Simulation summary

Task: estimate the GGA-PBEsol result for In$_{3}$KP$_{4}$Sr (P$\bar{4}$3m).
Answer: bulk modulus B$_{0}$ 43 GPa

Q: What does MACE-MPA-0 (machine-learned potential) give for AsCaPZn$_{2}$ (P3m1)?
A: The bulk modulus B$_{0}$ is 60 GPa.

Task: estimate the r²SCAN result for Cu$_{2}$Ni (Fm$\bar{3}$m).
Answer: bulk modulus B$_{0}$ 135 GPa

Q: What does rev-vdW-DF2 give for Br$_{6}$CdPb$_{2}$ (P3m1)?
A: The bulk modulus B$_{0}$ is 17 GPa.

Task: estimate the PET-OMat-S (machine-learned potential) result for TaNb3As2P2 (Pmm2).
Answer: bulk modulus B$_{0}$ 175 GPa

Q: What does SevenNet-l3i5 (machine-learned potential) give for Al$_{2}$C$_{4}$Ti$_{3}$V$_{3}$ (P$\bar{3}$m1)?
A: The bulk modulus B$_{0}$ is 150 GPa.

Task: estimate the PET-OMat-S (machine-learned potential) result for BaCr2SnO6 (P4/mmm).
Answer: bulk modulus B$_{0}$ 150 GPa

Q: What does PET-MAD-S 1.6 (machine-learned potential) give for As$_{8}$NbTaW$_{2}$ (Cm)?
A: The bulk modulus B$_{0}$ is 121 GPa.

Q: What does rev-vdW-DF2 give for S$_{2}$V (P$\bar{3}$m1)?
A: The bulk modulus B$_{0}$ is 51 GPa.

Task: estimate the PET-MAD-S 1.6 (machine-learned potential) result for CHf$_{3}$N$_{5}$Ti$_{3}$ (P2/m).
Answer: bulk modulus B$_{0}$ 237 GPa

Task: estimate the r²SCAN result for wurtzite ZnSe (P63mc).
Answer: bulk modulus B$_{0}$ 65 GPa
Measurements on ZnSe (F-43m) find a bulk modulus of 62.4 GPa.

Q: What does GGA-PBE give for Br$_{2}$ClCs$_{3}$ (P$\bar{6}$m2)?
A: The bulk modulus B$_{0}$ is 11 GPa.

Q: What does EAM (force field) give for TiCuAl2 (R3m)?
A: The bulk modulus B$_{0}$ is 83 GPa.

Q: What does PET-OMat-S (machine-learned potential) give for Au$_{2}$Li (P$\bar{3}$m1)?
A: The bulk modulus B$_{0}$ is 89 GPa.

Q: What does GGA-PBE give for Heusler Fe$_{2}$MnSi (remark: not the ground state)?
A: The bulk modulus B$_{0}$ is 239 GPa.

Q: What does PBE+D3(BJ) give for beta-ClCu (remark: doubtful: the result may have an error that comes from the set-up or the analysis)?
A: The bulk modulus B$_{0}$ is 45 GPa.
In the lab, ClCu (sphalerite, F-43m) shows a bulk modulus of 39.3 GPa.

Task: estimate the PET-OMat-S (machine-learned potential) result for Mn$_{2}$PdPt (Pmmm) (remark: doubtful: it relaxed to a cell whose proportions differ from the given one's by over 8%).
Answer: bulk modulus B$_{0}$ 121 GPa

Task: estimate the GGA-PBEsol result for Cs2NaI3 (P-3m1).
Answer: bulk modulus B$_{0}$ 12 GPa

Q: What does PET-OMAD-S (machine-learned potential) give for Ta2WN3 (P-62m)?
A: The bulk modulus B$_{0}$ is 317 GPa.

Q: What does PET-MAD-S 1.6 (machine-learned potential) give for AsKTe$_{2}$ (P4/mbm)?
A: The bulk modulus B$_{0}$ is 17 GPa.

Q: What does SevenNet-l3i5 (machine-learned potential) give for AsFeO$_{3}$ (R3m) (remark: not the ground state)?
A: The bulk modulus B$_{0}$ is 69 GPa.

Q: What does MACE-MPA-0 (machine-learned potential) give for O$_{3}$SbTi (R3m)?
A: The bulk modulus B$_{0}$ is 95 GPa.

Q: What does PET-OMat-S (machine-learned potential) give for rock-salt TiC (Fm-3m)?
A: The bulk modulus B$_{0}$ is 241 GPa.
In the lab, TiC (Fm-3m) shows a bulk modulus of 242.2 GPa (NaCl structure, from elastic constants).

Q: What does optB88-vdW give for Au (Fm-3m)?
A: The bulk modulus B$_{0}$ is 147 GPa.
As measured, it has a bulk modulus of 169 GPa (298 K).